- CrNiRh$_{2}$ (I4/mmm, No. 139): DFT (r2SCAN) colour CIELAB (L*) 85, colour CIELAB (a*) 1, colour CIELAB (b*) 2, colour CIELAB (C*) 2
- MgRh$_{2}$Sn$_{2}$ (P4/mbm, No. 127): DFT (r2SCAN) interband ε2 (0.5 eV) 81, interband ε2 (0.75 eV) 27, interband ε2 (1 eV) 19, interband ε2 (1.25 eV) 23, interband ε2 (1.5 eV) 25, interband ε2 (2 eV) 18
- Sc$_{2}$TiO$_{5}$ (Pnma, No. 62): DFT (r2SCAN) electron density of states mass 6.3 m_e, effective density of conduction states at 300 K 3.9e+20 per cm³, distance to the next conduction band 0.00 eV, hole mass 4.0 m_e, hole density of states mass 6.0 m_e, effective density of valence states at 300 K 3.7e+20 per cm³
- AgIn$_{3}$Bi (P2$_{1}$/m, No. 11): r2SCAN+rVV10 states at the Fermi level 0.40 per eV per atom
- La$_{2}$W$_{3}$O$_{12}$ (C2/c, No. 15): DFT (r2SCAN) shear modulus 30.1 GPa, Young's modulus 77.9 GPa, Poisson ratio 0.29, density 6.56 g/cm³, hydrostatic bulk modulus 62.4 GPa, universal anisotropy index 0.54 [observed: density = 6570 kg/m³, or 6.57 g/cm³, bulk modulus = 63.4 GPa (powder, diamond-anvil-cell XRD to 6 GPa)]
- Pt$_{8}$Zn$_{2}$Si (C2/m, No. 12): DFT (r2SCAN) states at the Fermi level 0.53 per eV per atom
- C12H8CuI2N2O4 (P21/c): r2SCAN+rVV10 mean Bader charge (N) -1.32 e, mean Bader charge (H) 0.11 e, mean Bader charge (Cu) 1.16 e, mean Bader charge (C) 0.46 e, mean Bader charge (O) -1.22 e, mean Bader charge (I) 0.00 e
- Rb$_{3}$Sc$_{3}$TiS$_{8}$ (R-3m, No. 166): r2SCAN+rVV10 electrons per atom (filled shells, Rb 4p) 6.0, band centre from the valence band top (filled shells, Rb 4p) -10.71 eV, electrons per atom (filled shells, Sc 3d) 1.6, electrons per atom (filled shells, Ti 3d) 2.5, electrons per atom (filled shells, S 3p) 4.9, band centre from the valence band top (filled shells, S 3p) -2.08 eV